First-principles data

- Cu2AlGaO4 (P-6m2), (2+2) SL: PBE0 computed bandgap energy 3.56 eV; vs experimental value: CuAl0.5Ga0.5O2 (alloy, R-3m): band gap 2.84 eV (optical absorption)
- Zn2Hg4TeSSe4 (Cm), 2 + 2 superlattice: MACE-MPA-0 (machine-learned potential) E_form -0.34 eV/atom